DFT results

HSE06 hybrid DFT run on HgMnSeTe in P3m1 finished: highest spin magnetic moment among all atomic sites = 4.562 μB
r2SCAN+D3(BJ) run on nitrogen (N) in P21, at 3 GPa finished: computed direct band gap = 7.232 eV; vs measured: N2 (Pa-3): optical gap 8.5 eV (film, 6 K, VUV absorption)